Calculated properties

At the DFT (PBE) level, a neutral vacant Se site in a sheet of niobium diselenide (36-atom cell) (remark: doubtful) shows a work function of 5.0 eV.
According to revPBE, the (11-20) Zn2PI surface in R3m, #160 (6.0 Å film) has an ionization potential of 5.4 eV.
According to DFT (PBEsol), SnGe3Se2S2 in Pm, #6 has a volume of 22 Å³/atom.
According to DFT (PBE), a neutral vacant Ge site (site 1 of 2) in Si7C5Ge2 in P1, #1 (28-atom cell) has a mean outward shift of the defect site's first shell of neighbours of -0.257 Å and a largest shift of a host atom of 0.366 Å.
According to DFT (PBE), AlI3O9 in P63, #173 has a volume of 15 Å³/atom.
At the PET-OMat-S (machine-learned potential) level, YLu3Ni4Sb4 in P-43m shows a transverse speed of sound in a polycrystal of 2.672 km/s and an elastic Debye temperature of 320.7 K.
According to AM05, Co2RuAl3 in P-3m1 has a volume of 12 Å³/atom.
At the HSE06 hybrid DFT level, the (11-20) surface of InGaSb2 in P3m1 (8.9 Å film) shows an electron affinity of 3.7 eV.
At the PET-MAD-S 1.6 (machine-learned potential) level, a neutral Zr interstitial in ZrTe2 in P-3m1 (under -0.75% of biaxial strain in the (0001) plane, 27-atom cell, Zr-rich) (remark: doubtful: it includes the strain energy of another functional's geometry) shows a formation energy of -0.7 eV.
At the PBE+D3(BJ) level, a neutral vacant S site in Sb2SSeI2 in Pmn21, #31 (24-atom cell) shows a mean outward shift of the defect site's first shell of neighbours of -0.167 Å and a largest shift of a host atom of 0.479 Å.
According to DFT (PBE), the (010) GeSi4C surface in Cm, #8 (5.4 Å film) has a surface energy of 1.2 J/m2.
At the DFT (PBEsol) level, the (100) surface of C49 TiSi2 in Cmcm (5.3 Å film) shows a surface energy of 2.3 J/m2.
At the DFT (PBEsol) level, N at the O position in 2H-copper gallium oxide (1 in 16) (remark: doubtful) shows a net spin moment of the cell of 1 μB.
At the HSE06@PBE level, the (11-20) wurtzite zinc telluride surface (12.8 Å film) shows a calculated smallest direct gap of 2.707 eV. Experiment gives ZnTe (P63mc) an optical gap of 3.13 eV (nanostructure, 1.5 nm, (11-20) face, UV-Vis absorption).
According to PBE+D2, S substituting for N in Sc3NTe3 in P-62m (1 in 4) has a density of states within about 0.4 eV of the Fermi level of 0.254 states/eV per atom.
According to DFT (PBE), BaNi2As2 in C2/m, #12 has a volume of 21 Å³/atom.
At the HSE06@PBE level, AsP3Nb4O16 in P1, #1 shows a calculated band gap of 3.7 eV.
At the MACE-MPA-0 (machine-learned potential) level, CoCuSi2 in Pmc21, #26 (remark: doubtful: it relaxed to a cell whose proportions differ from the given one's by over 8%) shows a lowest optical phonon at the zone centre (negative if imaginary) of 120.1 cm⁻¹.
According to DFT (PBE), Al2In2GaP3As2 in Pm, #6 has a calculated band gap of 0.7 eV.
According to DFT-LDA, a 2D sheet of tungsten disulfide has a calculated widest gap near the Fermi level of 1.981 eV and a calculated gap between filled and empty levels of 1.981 eV.
According to PBE+D3(BJ), Au at the Cu position in tolbachite (copper(II) chloride) (16.7% Au) has a largest spin moment on one atom of 0.473 μB.
At the r2SCAN meta-GGA level, the (010) surface of AgAlSSe in Cc (8.2 Å film) shows an ionization potential of 6.0 eV.
At the PW91 level, the (0001) surface of alpha-quartz SiO2 in P3221 (16.4 Å film) (remark: doubtful: it includes the strain energy of another functional's geometry) shows a surface energy of 2.2 J/m2. Experimentally, SiO2 (quartz, P3121) has a mean surface energy of 0.78 J/m² (powder).
According to DFT-LDA, a (001) film of CsI (about 8 Å thick, with Rb for the outermost Cs) has an ionization potential of 5.8 eV.
At the DFT (PBE) level, the (11-20) ordered Si0.5Ge0.5 surface in R-3m, #166 (5.9 Å film, hydrogen-capped) shows a calculated band gap of 1.4 eV. Experimentally, Si0.5Ge0.5 (alloy, amorphous) has an optical gap of 1.43 eV (film, hydrogenated a-Si,Ge:H, about 50 at.% Ge, magnetron sputtered, Tauc plot).
At the DFT-LDA level, the (110) rutile germanium dioxide surface in P42/mnm, #136 (6.3 Å film) shows a calculated band gap of 1.7 eV. Experiment gives bulk GeO2 (rutile, P42/mnm) a band gap of 4.6 eV (single crystal, spectroscopic ellipsometry).
At the LAK level, SnSiGe2 in R3m (remark: doubtful: it includes the strain energy of another functional's geometry) shows a formation energy of 0.1 eV/atom.
According to PBE+D3(BJ), a 2D sheet of arsenic triiodide in P-31m, #162 (1 layer) has a mean distance to the nearest neighbour of 2.871 Å, a height between the outermost atoms of 3.364 Å and a lattice constant a of 7.104 Å.
At the DFT (PBE) level, the (11-20) surface of Zn5S4Se in R3m (3.9 Å film) shows a mean distance to the nearest neighbour of 2.282 Å, a distance between the film's outermost nuclei of 2.596 Å and a shortest distance between two atoms of 2.265 Å.
According to DFT-LDA, a neutral Ga antisite on the Se site in a sheet of gallium selenide (32-atom cell) has a net spin moment of the cell of 1 μB and a largest spin moment on one atom of 0.306 μB.
At the r2SCAN meta-GGA level, P at the Ge position (site 1 of 3) in ordered Ge0.75Si0.25 in P-6m2, #187 (1 in 24) shows a calculated gap between filled and empty levels of 0.000 eV.
According to r²SCAN+D3(BJ), a 2D sheet of BiSb5Te9 in Cm, #8 (2 layers) has a mean distance to the nearest neighbour of 3.027 Å, a height between the outermost atoms of 17.87 Å and a mean spacing of the layers of 10.42 Å.